DFT results

hybrid DFT (HSE06) run on Fe3Co2 (C2/m), +1.2% biaxial strain parallel to (001) finished: calculated energy band gap = 0.00 eV
hybrid DFT (HSE06) run on GaPtLa (P63/mmc) finished: calculated energy band gap = 0.00 eV
hybrid DFT (HSE06) run on Ag2RuW (Ama2) finished: calculated energy band gap = 0.00 eV
DFT-PBEsol run on LaCaNaBr6 (P3), (11-20)-plane biaxial strain: -2.25%, cell clamped out of plane finished: calculated energy band gap = 3.30 eV
DFT (r2SCAN) run on rhombohedral beta-CuCNS, ε_[11-20] = +2%, uniaxial finished: calculated energy band gap = 2.37 eV [experiment: unstrained CuCNS (beta, hexagonal (rhombohedral), R3m): band gap 3.6 eV (powder, UV-visible absorption)]
DD-r2SCANH run on SnTiZrS6 (Cm) finished: calculated energy band gap = 1.34 eV
HSE12s+SOC run on PtRh5 (P4/mmm) finished: calculated energy band gap = 0.00 eV
PBEsol+D3(BJ) run on TlSnSe3 (P-31m) finished: calculated energy band gap = 0.00 eV